crystal & symmetry & case & measured & theory & result \\
\hline
PbPd$_{2}$O$_{4}$ & I4$_{1}$/a & - & - & r2SCAN & net magnetization 0.00 μ_B/atom \\
Ba(N$_{3}$)Cl & P2$_{1}$/m & - & - & r2SCANh & theoretical minimum direct band gap 5.46 eV; theoretical E$_{g}$^SOC 5.27 eV; volumetric mass density 3.68 g/cm^3; energy relative to competing phases 34 meV atom⁻¹ \\
Ruddlesden-Popper Sr$_{2}$TiO$_{4}$ & I4/mmm & - & Sr2TiO4 (I4/mmm): thermal conductivity = 2.9 W/(m K) (film, 200 nm, along c, 295 K, time-domain thermoreflectance) & Boltzmann equation in the hybrid HSE06 & off-diagonal share of the lattice thermal conductivity at room temperature in an HSE06 BTE calculation 9.16 %; max-to-min anisotropy ratio of the phonon thermal conductivity at room temperature from HSE06 BTE calculations 1.34; phonon thermal conductivity κ$_{ph}$ at room temperature in the direction of poorest heat conduction, calculated with HSE06 4.67 W/(m·K); HSE06 mean relative line width of the phonon modes at room temperature from the Peierls-Boltzmann equation 3.89 %; mean phonon thermal conductivity at room temperature from Boltzmann transport with the HSE06 hybrid functional 5.73 W/(m·K) \\
ZrNb2Pd9 & I4/mmm & (001) surface & - & r2SCAN & surface formation energy 1.98 J m⁻² \\
Ba$_{2}$GaSn$_{3}$ & Cm & - & - & r2SCAN & atomic volume 34.0 Å^3/atom \\
MoSeS & P$\bar{3}$m1 & - & - & HSE06+D3 & theoretical minimum direct band gap 2.17 eV; volumetric mass density 6.41 g/cm^3; energy relative to competing phases 20 meV atom⁻¹ \\
Mn$_{3}$(SeO$_{3}$)$_{4}$ & P$\bar{1}$ & - & - & r2SCAN+U+rVV10 & volumetric mass density 4.22 g/cm^3; energy relative to competing phases 42 meV atom⁻¹ \\
cubic CeO$_{2}$ & - & temperature: 300, mass of: O, mass: 4.0 & - & Boltzmann equation in r2SCAN+U, with O's mass set to 4 & orientation-averaged phonon thermal conductivity at room temperature from the Boltzmann transport equation using r²SCAN+U and a modified mass for one element 25.63 W/(m·K); lattice thermal conductivity along the most conductive direction at room temperature from the Boltzmann transport equation (r2SCAN+U, atomic mass of one element changed) 25.63 W/(m·K); lowest directional κ$_{L}$ at room temperature (r2SCAN+U, phonon BTE, one element's mass altered) 25.63 W/(m·K); κ$_{L}$,max/κ$_{L}$,min at room temperature with the mass of one element modified (r²SCAN+U, BTE) 1.00; average isotopically pure lattice thermal conductivity at room temperature (BTE, r2SCAN+U, atomic mass of one element modified) 25.75 W/(m·K); mean relative phonon linewidth at room temperature (BTE, r2SCAN+U, one element's mass changed) 1.61 % \\
Ca2ScPt7P3 & I-4m2 & (114) surface & - & r2SCAN & electron work function 4.46 eV \\
(112) Nb$_{4}$ZnSi surface & P4/mcc & - & - & r2SCAN & electron work function 4.09 eV \\
Er3AsS2 & P-3m1 & - & - & r2SCAN & volumetric mass density 8.32 g/cm^3; energy relative to competing phases 11 meV atom⁻¹; total DOS at the Fermi energy 0.33 per eV per atom \\
BaLaSi2 & Cmcm & (010) surface & - & r2SCAN & electron work function 2.14 eV \\
Al$_{2}$AsP & P$\bar{4}$m2 & - & - & r2SCAN & bulk modulus B 83 GPa \\
Hg$_{2}$SiS$_{4}$ & I$\bar{4}$2m & - & - & r2SCAN & r2SCAN phonon thermal conductivity in the a direction at room temperature from Boltzmann transport theory 0.55 W/(m·K); κ$_{ph}$(300 K) parallel to b from the Peierls–Boltzmann equation at the r²SCAN level 0.55 W/(m·K); c-axis lattice thermal conductivity at room temperature from the Boltzmann transport equation with r2SCAN 0.52 W/(m·K); phonon mean-free-path at a normalised accumulated thermal conductivity of 0.5 at room temperature (Peierls–Boltzmann equation, r²SCAN) 7.9 nm; isotopically pure average lattice thermal conductivity at room temperature (r2SCAN, BTE) 0.55 W/(m·K); four-phonon scattering rate of heat-carrying phonons normalized to their total rate at room temperature (Boltzmann equation, r2SCAN functional) 35.9 % \\
Bi$_{4}$Te & P$\bar{3}$m1 & - & - & HSE06+D3 & ΔH$_{f}$ -0.09 eV atom⁻¹ \\
Th$_{3}$Bi$_{2}$As & C2/m & - & - & r2SCAN+rVV10 & modulus of rigidity 36 GPa; tensile modulus 94 GPa \\
CuGa$_{2}$AsTe$_{2}$ & Cmc2$_{1}$ & - & - & r2SCAN+rVV10 & volumetric mass density 5.74 g/cm^3; energy relative to competing phases 101 meV atom⁻¹; cohesive energy (E$_{coh}$) 3.30 eV atom⁻¹ \\
ThRu$_{3}$Si$_{2}$ & P6/mmm & - & - & Meep, on r2SCAN & wire-grid polarizer extinction ratio at 365 nm 30.2 dB; pass-axis transmittance of the wire grid at 365 nm 65 % \\
MgHf$_{3}$N$_{4}$ & I4/mmm & - & - & r2SCAN & volumetric mass density 11.34 g/cm^3; energy relative to competing phases 15 meV atom⁻¹; cohesive energy (E$_{coh}$) 6.81 eV atom⁻¹; total DOS at the Fermi energy 0.20 per eV per atom \\
Mg2CdSe3 & Cc & - & - & a thermal average over PBEsol's bands (fitted to HSE06's, with spin-orbit coupling) & HSE06 hole conductivity mass m*$_{cond}$ 1.155 m0 \\
orthorhombic ZnSiN$_{2}$ & Pna2$_{1}$ & - & - & G₀W₀@r2SCAN (with r2SCAN's spin-orbit coupling added) & smallest direct bandgap in single-shot GW (G₀W₀) with spin–orbit effects 5.55 eV; theoretical offset of the smallest direct gap above the band gap in G0W0 with SOC 0.32 eV \\
Sr3Lu4O9 & R32 & - & - & derived from HSE06, and from the Bethe-Salpeter equation (on r2SCAN's bands, from G0W0's gap), with any spin-orbit correction & lowest bright exciton energy (incl. any SOC shift) 4.74 eV \\
Ag2MgSiO4 & I-4 & - & - & r2SCAN+rVV10 & ΔH$_{f}$ -1.97 eV atom⁻¹ \\
Ba$_{2}$Pb$_{3}$O$_{8}$ & C2/m & - & - & r2SCAN & atomic volume 17.8 Å^3/atom \\
ZrCuSiAs & P4/nmm & - & - & r2SCAN & atomic volume 16.2 Å^3/atom \\
Ba3V2O8 & R-3m & - & density = 5.14 g/cm³ & r2SCAN+rVV10 & volumetric mass density 5.24 g/cm^3; energy relative to competing phases -151 meV atom⁻¹; cohesive energy (E$_{coh}$) 6.21 eV atom⁻¹ \\
(110) YAu surface & Cmcm & - & - & r2SCAN & electron work function 3.82 eV \\
Cu$_{2}$ZnSiSe$_{2}$S$_{2}$ & C2 & - & - & r2SCAN & ε$_{inf}$ 7.52 \\
Rb$_{2}$TiTeO$_{6}$ & R3 & - & - & G₀W₀@r2SCAN (with r2SCAN's spin-orbit coupling added) & smallest direct bandgap in single-shot GW (G₀W₀) with spin–orbit effects 4.73 eV; theoretical offset of the smallest direct gap above the band gap in G0W0 with SOC 0.00 eV \\
CdAl$_{10}$O$_{16}$ & R3m & - & - & Boltzmann equation in the hybrid HSE06 & off-diagonal share of the lattice thermal conductivity at room temperature in an HSE06 BTE calculation 12.08 %; max-to-min anisotropy ratio of the phonon thermal conductivity at room temperature from HSE06 BTE calculations 1.22; HSE06-BTE phonon thermal conductivity at room temperature, minimised over all directions 9.47 W/(m·K); HSE06 mean relative line width of the phonon modes at room temperature from the Peierls-Boltzmann equation 1.24 %; average lattice thermal conductivity at room temperature (HSE06) 10.2 W/(m·K) \\
(110) Zr$_{3}$Te surface & I$\bar{4}$ & - & - & r2SCAN & surface formation energy 1.31 J m⁻² \\
PrGa$_{4}$ & Imma & - & - & r2SCAN & modulus of rigidity 38 GPa; tensile modulus 97 GPa \\